Computed values

| compound | space group | system | measured | functional | result |
|---|---|---|---|---|---|
| rock salt SrO | - | +2.25% isotropic strain within the (001) plane | unstrained SrO (Fm-3m): volume = 17.01 Å³/atom (diffraction) | DFT-PBEsol | atomic volume 17.4 A^3/atom |
| LaAgSb2 | P4/nmm | - | Debye temperature = 260 K (layered tetragonal Sb-square-net structure, single crystal, calorimetric, relaxation calorimetry) | PET-OMAD-S (machine-learned potential) | elastic tensor component C44 25.42 GPa; Poisson's ratio (Voigt–Reuss–Hill average) 0.311; longitudinal sound velocity v_l (polycrystalline) 3.620 km/s; shear sound speed (polycrystalline) 1.896 km/s; Debye temperature Θ_D from the average sound velocity 214.5 K |
| ordered Sc₀.₅Al₀.₅N | No. 115 | +1% isotropic strain within the (001) plane | - | DFT-PBEsol | atomic volume 12.4 A^3/atom |
| ordered In₀.₂₅Ga₀.₇₅P | No. 115 | - | - | DFT-HSE06 | calculated energy gap 2.23 eV |